First-principles data

crystal  space group  case  expt.  method  remark  result
Ru7Ni3  Amm2  +1.6% biaxial strain in the (100) plane, other dimensions held  -  GGA-PBEsol  -  density of electronic states g(E) within roughly 0.2 eV on either side of the Fermi level 1.222 states/eV per atom
Pd$_{3}$CuIn$_{2}$  P$\bar{6}$m2  external pressure of 12 GPa  -  WC  -  density of electronic states g(E) within roughly 0.2 eV on either side of the Fermi level 0.321 states/eV per atom
TaNiH  Cm  constrained to the TaVH lattice  -  GGA-PBE  -  density of electronic states g(E) within roughly 0.2 eV on either side of the Fermi level 0.675 states/eV per atom; ⟨v$_{F}$⟩ 3.254 10⁵ m/s
Ag3Pt  Pm-3m  -  -  AM05  doubtful  density of electronic states g(E) within roughly 0.2 eV on either side of the Fermi level 0.288 states/eV per atom
titanium diselenide  P4$_{2}$/nmc  external pressure of 8 GPa  -  GGA-PBEsol  doubtful  density of electronic states g(E) within roughly 0.2 eV on either side of the Fermi level 0.315 states/eV per atom
Pd$_{3}$AlPb$_{2}$Br$_{2}$  Imm2  external pressure of 3 GPa  -  DFT-LDA  -  density of electronic states g(E) within roughly 0.2 eV on either side of the Fermi level 0.345 states/eV per atom
Fe4N  Pm-3m  on the lattice of V4N  unstrained Fe4N (perovskite type, Pm-3m): ordered moment = 3 μB (for Fe, Fe(e) site)  GGA-PBE  -  density of electronic states g(E) within roughly 0.2 eV on either side of the Fermi level 0.850 states/eV per atom; spin polarization ratio near the Fermi energy -69.62 %; maximum spin magnetic moment on a single atom 3.036 Bohr magnetons
technetium mononitride  Pm$\bar{3}$m  external pressure of 3 GPa  -  GGA-PBE  -  density of electronic states g(E) within roughly 0.2 eV on either side of the Fermi level 0.654 states/eV per atom
NbSi$_{3}$C$_{2}$Ge$_{2}$  P3m1  -  -  GFN1-xTB (tight binding)  -  density of electronic states g(E) within roughly 0.2 eV on either side of the Fermi level 0.964 states/eV per atom; Hill-averaged shear modulus G$_{H}$ 30.43 GPa; isotropic Young's modulus in the Voigt–Reuss–Hill (VRH) scheme 82.62 GPa; C$_{11}$ 129.6 GPa; C$_{12}$ 55.68 GPa; C$_{13}$ 85.84 GPa
WGeSi  I4mm  at 12 GPa  -  r2SCAN meta-GGA  -  density of electronic states g(E) within roughly 0.2 eV on either side of the Fermi level 0.088 states/eV per atom
copper(II) chloride  P4/mmm  -  -  GFN1-xTB (tight binding)  -  density of electronic states g(E) within roughly 0.2 eV on either side of the Fermi level 0.483 states/eV per atom; ⟨v$_{F}$⟩ 3.661 10⁵ m/s
PdNi  R$\bar{3}$m  -  -  GGA-PBEsol  -  density of electronic states g(E) within roughly 0.2 eV on either side of the Fermi level 1.570 states/eV per atom; ⟨v$_{F}$⟩ 2.955 10⁵ m/s; spin polarization ratio near the Fermi energy -76.55 %; maximum spin magnetic moment on a single atom 0.850 Bohr magnetons
In$_{2}$Al$_{2}$AsSb$_{3}$  Imm2  external pressure of 1 GPa  -  GGA-PBEsol  -  density of electronic states g(E) within roughly 0.2 eV on either side of the Fermi level 0.497 states/eV per atom
Cr$_{6}$Cu$_{2}$CN  Fm$\bar{3}$m  +3.6% isotropic strain within the (111) plane  -  DFT-LDA  -  density of electronic states g(E) within roughly 0.2 eV on either side of the Fermi level 1.335 states/eV per atom
lead  Fm$\bar{3}$m  external pressure of 3 GPa  Pb (Fm-3m) at ambient pressure: plasma energy = 7.36 eV (from a Drude fit to permittivity)  DFT-LDA  -  density of electronic states g(E) within roughly 0.2 eV on either side of the Fermi level 0.472 states/eV per atom; ⟨v$_{F}$⟩ 14.78 10⁵ m/s; Drude plasma energy ħω_p averaged over directions 9.887 eV; direction-averaged ρλ 7.619 10⁻¹⁶ Ω m²
fluorite-type cobalt disilicide  -  -0.8% isotropic strain within the (001) plane  -  rev-vdW-DF2  -  density of electronic states g(E) within roughly 0.2 eV on either side of the Fermi level 0.350 states/eV per atom; ⟨v$_{F}$⟩ 7.315 10⁵ m/s; E$_{strained}$ − E$_{unstrained}$ 1.008 meV atom⁻¹; ⟨σ$_{∥}$⟩ (tension positive) -1.636 GPa
Pt$_{5}$InPb  P4/mmm  -  -  GGA-PBE  -  density of electronic states g(E) within roughly 0.2 eV on either side of the Fermi level 0.459 states/eV per atom
L21 Ru$_{2}$FeSn  -  -  -  GGA-PBEsol  -  density of electronic states g(E) within roughly 0.2 eV on either side of the Fermi level 0.595 states/eV per atom; ⟨v$_{F}$⟩ 3.596 10⁵ m/s; spin polarization ratio near the Fermi energy 56.80 %; Hill-averaged shear modulus G$_{H}$ 96.53 GPa; isotropic Young's modulus in the Voigt–Reuss–Hill (VRH) scheme 253.3 GPa; C$_{11}$ 320.3 GPa
Hf$_{3}$IrSi$_{4}$  Pm  -  -  DFT-LDA  -  density of electronic states g(E) within roughly 0.2 eV on either side of the Fermi level 0.374 states/eV per atom
stumpflite (PtSb)  -  -  -  SCAN  -  density of electronic states g(E) within roughly 0.2 eV on either side of the Fermi level 0.402 states/eV per atom; ⟨v$_{F}$⟩ 8.070 10⁵ m/s
NbReS4  P-6m2  -  -  r2SCAN meta-GGA  -  density of electronic states g(E) within roughly 0.2 eV on either side of the Fermi level 0.705 states/eV per atom
CaY  Pm-3m  -2% uniaxial strain along [110]  -  GGA-PBEsol  -  density of electronic states g(E) within roughly 0.2 eV on either side of the Fermi level 1.698 states/eV per atom; ⟨v$_{F}$⟩ 2.310 10⁵ m/s
HfAuGa  P-6m2  -  -  vdW-DF-C09  -  density of electronic states g(E) within roughly 0.2 eV on either side of the Fermi level 0.461 states/eV per atom
B2 lithium auride  -  -  -  GGA-PBEsol  -  density of electronic states g(E) within roughly 0.2 eV on either side of the Fermi level 0.246 states/eV per atom
BaAg$_{5}$  P6/mmm  -  -  GGA-PBE  doubtful  density of electronic states g(E) within roughly 0.2 eV on either side of the Fermi level 0.532 states/eV per atom
W$_{3}$Nb$_{2}$  Fmmm  -  -  r2SCAN meta-GGA  -  density of electronic states g(E) within roughly 0.2 eV on either side of the Fermi level 0.524 states/eV per atom
selenium  Pm$\bar{3}$m  -  -  DFT-LDA  -  density of electronic states g(E) within roughly 0.2 eV on either side of the Fermi level 0.485 states/eV per atom; ⟨v$_{F}$⟩ 16.16 10⁵ m/s
NiSc$_{2}$O$_{4}$  I4/mmm  -  -  GGA-PBEsol  -  density of electronic states g(E) within roughly 0.2 eV on either side of the Fermi level 0.209 states/eV per atom; spin polarization ratio near the Fermi energy -46.81 %; maximum spin magnetic moment on a single atom 0.448 Bohr magnetons
FePt  R-3m  -  FePt (CuAuI type, P4/mmm): ordered moment = 2.8 μB (for Fe, 300 K, atomically ordered)  r2SCAN meta-GGA  -  density of electronic states g(E) within roughly 0.2 eV on either side of the Fermi level 0.770 states/eV per atom; ⟨v$_{F}$⟩ 4.632 10⁵ m/s; spin polarization ratio near the Fermi energy -57.58 %; maximum spin magnetic moment on a single atom 3.115 Bohr magnetons
CdI2-type platinum diselenide  -  constrained to the PtS$_{2}$ lattice  -  DFT-LDA  -  density of electronic states g(E) within roughly 0.2 eV on either side of the Fermi level 0.282 states/eV per atom; ⟨v$_{F}$⟩ 4.282 10⁵ m/s
Ru$_{6}$Ge$_{2}$Si  P$\bar{6}$  +1% isotropic strain within the (0001) plane  -  WC  -  density of electronic states g(E) within roughly 0.2 eV on either side of the Fermi level 0.814 states/eV per atom
GeBiInSe4  I-4m2  -  -  r2SCAN meta-GGA  doubtful  density of electronic states g(E) within roughly 0.2 eV on either side of the Fermi level 0.093 states/eV per atom